{"compound": "Ho₅Os₂Te₂", "space_group": "Cmce", "method": "DFT-r2SCAN", "E_f [eV atom⁻¹]": -0.90}
{"compound": "HgCd₂O₃", "space_group": "R3̄m", "system": "oxygen interstitial", "method": "DFT-r2SCAN", "binding energy for single-O insertion [eV]": -1.09, "ΔV on adding one O atom [Å^3]": 12.7, "O-induced change in net cell magnetic moment (one atom added) [Bohr magnetons]": 0.00}
{"compound": "Ba₁₅MgO₄F₂₄", "space_group": "Cm", "method": "PBE0", "volumetric mass density [g/cc]": 4.66, "energy relative to the most stable decomposition products [meV atom⁻¹]": 74}
{"compound": "Zr₂TaC₂", "space_group": "Pmmm", "system": "neutral carbon vacancy", "method": "DFT-r2SCAN", "change in total supercell magnetisation on introducing a vacancy [Bohr magnetons]": 0.00}
{"compound": "wurtz-stannite Cu₂CdSiS₄", "method": "r²SCAN+rVV10", "volumetric mass density [g/cc]": 4.35, "energy relative to the most stable decomposition products [meV atom⁻¹]": -16, "atomization energy per atom [eV atom⁻¹]": 3.98, "experimental value": "density = 4.258 g/cm³ (wurtz-stannite, 300 K, X-ray)"}
{"compound": "Y₂Cu₂Zn(013) slab", "space_group": "Immm", "method": "DFT-PBEsol", "work function [eV]": 3.35}
{"compound": "L10 PdZn", "method": "r²SCAN+rVV10", "E_f [eV atom⁻¹]": -0.60}
{"compound": "HfPt₃(100) slab", "space_group": "Pmmn", "method": "DFT-r2SCAN", "surface formation energy [J/m^2]": 1.95}
{"compound": "Heusler Co₂MnGa(331) slab", "space_group": "Fm3̄m", "method": "DFT-r2SCAN", "surface formation energy [J/m^2]": 2.22}
{"compound": "Mg₈CrIr₇F₄₈", "space_group": "R3̄", "method": "DFT-r2SCAN", "E_f [eV atom⁻¹]": -2.57}
{"compound": "Cu2MnTe2", "space_group": "F-43m", "method": "DFT-r2SCAN", "calculated energy band gap [eV]": 0.79}
{"compound": "Li5In4", "space_group": "P-3m1", "method": "DFT-r2SCAN", "magnetic moment per atom [μ_B/atom]": 0.00}
{"compound": "cubic SrTiO₃", "space_group": "Pm3̄m", "method": "DFT-r2SCAN", "E_f [eV atom⁻¹]": -3.45, "experimental value": "formation enthalpy = -1670.7 kJ/mol (cubic, 298 K)"}
{"compound": "Tm₂S₃", "space_group": "P2₁/m", "method": "DD-RSH-CAM", "remark": "4f levels left out", "calculated Eg^dir − Eg (DD-RSH-CAM) [eV]": 0.00}
{"compound": "TbCoO3", "space_group": "Pnma", "method": "DFT-r2SCAN", "volume per atom [Å³/atom]": 10.3, "experimental value": "volume = 10.42 Å³/atom (diffraction)"}
{"compound": "La3SnSi", "space_group": "I4/mcm", "method": "r²SCAN+rVV10", "calculated energy band gap [eV]": 0.00}